Simulation summary

With MACE-MPA-0 (machine-learned potential), we obtain for Ti₃ReNi₂ [#123] an elastic constant C44 of 48.21 GPa, a Poisson's ratio (Hill average) of 0.347, a longitudinal speed of sound in a polycrystal of 5.032 km/s, a transverse speed of sound in a polycrystal of 2.437 km/s and an elastic Debye temperature of 337.0 K. Calculations on Na₂LiAg₃C₆ [#155] (uniaxial [112̄0] strain of +0.75%) with r2SCAN meta-GGA (remark: without LO-TO splitting) yield a highest zone-center phonon of 2011 cm⁻¹. Calculations on Mn2SnNi9 [P-3m1] with MACE-MPA-0 (machine-learned potential) yield a shear modulus (Hill average) of 89.93 GPa, a Young's modulus (Hill average) of 231.9 GPa, an elastic constant C11 of 324.3 GPa, an elastic constant C12 of 125.1 GPa, an elastic constant C13 of 104.6 GPa and an elastic constant C33 of 331.5 GPa. Calculations on HfMo₂Si₂C₅ [#156] with HSE06 hybrid DFT yield a volume of 12.2 Å³ per atom. With PET-OMAD-S (machine-learned potential), we obtain for CaSnPbTe₃ [#44] an energy of mixing from CaPb2Te3 and CaSn2Te3 in the Immm structure of 0.756 meV/atom. Calculations on PdNi₂Ga [#123] with PBEsol+SOC yield a magnetic moment of 0.20 μB per atom. With DFT (PBEsol), we obtain for Ti₂NbV₂Fe [#12] a lowest optical phonon at the zone centre (negative if imaginary) of 127.0 cm⁻¹. With r2SCAN meta-GGA, we obtain for ferroelectric lithium tantalate (+0.8% equibiaxial strain in (101̄0)) a lowest optical phonon at the zone centre (negative if imaginary) of 143.1 cm⁻¹, a mean electronic relative permittivity of 4.606 and a long-wavelength refractive index (mean over directions) of 2.146. In the lab, unstrained LiTaO3 (R3c) shows an electronic permittivity of 4.5 (single crystal, in the basal plane, 300 K, infrared reflectivity fit) and a refractive index of 2.175 (single crystal, at 589 nm). Calculations on TiCuAl₄ [#139] with PET-MAD-S 1.6 (machine-learned potential) yield a bulk modulus of 75 GPa. Calculations on CsCl-type cesium iodide [#221] with r2SCAN meta-GGA (remark: without LO-TO splitting) yield a highest zone-center phonon of 58 cm⁻¹. As measured, it has a highest zone-centre phonon of 63.7 cm⁻¹ (give or take 1.7). With r2SCAN+rVV10, we obtain for NiAl₄Si [#123] a density of states within about 0.2 eV of the Fermi level of 0.279 states/eV per atom. With HSE06 hybrid DFT, we obtain for Rb₂AuF [#166] a theoretical band gap of 2.35 eV.